DFT results

With r2SCAN, we obtain for KIrS2 [R-3m] a Debye temperature derived from elastic moduli of 329.4 K. Calculations on LiAlO2 [P6_3/mmc] with MS-PBEl yield a volume of 9.9 Å3/atom. Experimentally, LiAlO2 (P41212) has a volume of 10.43 Å³/atom (345 K, diffraction).